Computed values

Crystal  Symmetry  Case  Theory  Remark  Result  expt.
Fe2Pt5Pd  I4/mmm  -  r²SCAN  not the ground state; without LO-TO splitting  highest Γ-point phonon frequency 231 1/cm  -
Al2Cu3Co  Cmmm  -  GGA-PBEsol  -  B0 156 GPa  -
Be2LiKP2  P-3m1  -  PET-OMAD-S+D3(BJ) (machine-learned potential)  -  mean atomic volume 16 Å3/atom  -
HfIr2  Cmmm  -  HISS  -  density of electronic states g(E) within roughly 0.2 eV on either side of the Fermi level 0.421 states/eV per atom  -
NiK4Sb2S8  P-1  on the lattice of K4NiP2S8  GW (G₀W₀@r2SCAN)  -  calculated band gap Eg 2.5 eV  -
rutile-type WO2  -  +1% biaxial strain in the (100) plane  HSEsol+SOC  -  density of electronic states g(E) within roughly 0.2 eV on either side of the Fermi level 0.175 states/eV per atom  -
Sn3Ge2Si3  P3m1  -  PET-OMat-S (machine-learned potential)  -  mean atomic volume 27 Å3/atom  -
B1 BaO  -  +2.4% biaxial strain in the (001) plane, other dimensions held  LDA  without LO-TO splitting  highest Γ-point phonon frequency 127 1/cm  unstrained BaO (Fm-3m): highest zone-centre phonon = 146 cm⁻¹ (infrared TO mode)